crystal & symmetry & case & theory & remark & result & experiment \\
\hline
ordered MgSe0.5Te0.5 & R-3m & -0.8% biaxial strain in the (0001) plane & HSE06 & - & calculated smallest valence-to-conduction band gap at the same k-point 2.073 eV & - \\
CuKC2 & P4/mmm & - & PBEsol & - & reciprocal of the direction-averaged inverse hole effective mass 1.030 m0; G_H 17.67 GPa; VRH-averaged elastic modulus E 45.56 GPa; second-order elastic constant C11 30.54 GPa; second-order elastic constant C12 14.87 GPa & - \\
LaBrI2 & Cmcm & - & rVV10 & - & enthalpy of formation -2.07 eV atom⁻¹ & - \\
2H-AlCuO2 & P63/mmc & - & WC & - & calculated E_g 1.97 eV & - \\
ZnRu3Si2 & P4/mmm & - & HSE06 & doubtful: it includes the strain energy of another functional's geometry & enthalpy of formation -0.64 eV atom⁻¹ & - \\
tetragonal NbKO3 & - & +1% uniaxial strain along [001] & r2SCAN & - & minimum optical phonon frequency ω_min at the Γ point (imaginary modes negative) -95.79 cm-1; average high-frequency dielectric constant 4.980; n_∞ (orientational average) 2.232; Δn (n_e − n_o) -0.240 & unstrained NbKO3 (Amm2): electronic permittivity 4.5 (single crystal, at 1060 nm, square of refractive index at 1.06 um), size of the birefringence 0.1478 (single crystal); unstrained NbKO3 (amorphous): refractive index 2.119 (barrier layer amorphised by He ion implantation, waveguide mode profiling) \\
TiAs2O6Br2 & P-3 & - & SCAN+rVV10 & - & enthalpy of formation -1.65 eV atom⁻¹ & - \\
ZrAl2N2 & R-3m & on the lattice of Sc2ZrN2 & HSE06+D3(BJ) & - & calculated E_g 0.00 eV & - \\
CdPdRhSc & F-43m & - & r2SCAN & - & crystallographic density D_x 9.137 g cm⁻³; average distance from each atom to its closest neighbor 2.787 Å; cell parameter a 6.436 Å; average nearest-neighbor distance at the 8-coordinate Pd site 2.787 Å & - \\
thortveitite (Sc2Si2O7) & C2/m & -3% biaxial strain in the (100) plane & r2SCAN & without LO-TO splitting & highest Γ-point phonon frequency 1155 cm-1 & - \\
CoNiCuSn2 & P3m1 & +1% biaxial strain in the (11-20) plane & HISS & - & electronic density of states near the Fermi level (within about 0.2 eV) 0.350 states/eV per atom; E_strain 2.308 meV per atom; mean in-plane stress σ_∥ (positive = tensile) 2.324 GPa & - \\
In2Ge2O7 & P21/c & - & PBEsol & - & volume 12.9 A^3/atom & In2Ge2O7 (C2/m): volume 12.73 Å³/atom (300 K, diffraction) \\
Pb2Pt3Ti3Si & P3m1 & - & PBEsol & - & second-order elastic constant C13 106.4 GPa; second-order elastic constant C33 221.5 GPa; second-order elastic constant C44 51.83 GPa; VRH Poisson's ratio 0.336; longitudinal sound velocity v_l (polycrystalline) 4.392 km/s; polycrystalline transverse sound velocity 2.181 km/s & - \\
Sc2SbBi & P63/mmc & - & PBEsol & - & electronic density of states near the Fermi level (within about 0.2 eV) 0.239 states/eV per atom & - \\
CdThNAs & R-3m & -1.5% uniaxial strain along [11-20] & r²SCAN+rVV10 & - & volume 20.5 A^3/atom & - \\
H6O2ICl & R3m & - & PBEsol+D3(BJ) & - & volume 13.1 A^3/atom & - \\
BiSr2Cs2As & P4mm & - & r2SCAN & without LO-TO splitting & highest Γ-point phonon frequency 141 cm-1 & - \\
BiSnCaBa & Pmmm & - & PET-OMat-S (machine-learned potential) & - & volume 34.5 A^3/atom & - \\
Ta2CTe2 & R-3m & - & vdW-DF3-opt2 & - & volume 20.0 A^3/atom & - \\
CGe2Si5 & I-42m & - & HSE06 & without LO-TO splitting & highest Γ-point phonon frequency 693 cm-1 & - \\
Ru3WTi4 & P4/mmm & on the lattice of Ti4WCo3 & r²SCAN+rVV10 & doubtful & electronic density of states near the Fermi level (within about 0.2 eV) 0.499 states/eV per atom & - \\
PbK2GeBr6 & R3 & - & r2SCAN & - & conduction-band effective mass 0.65 m0 & - \\
NaLi3H4 & Pm-3m & - & PBEsol & - & enthalpy of formation -0.34 eV atom⁻¹ & - \\
Al3RuW2 & P63/mmc & - & PBEsol & - & volume 14.2 A^3/atom & - \\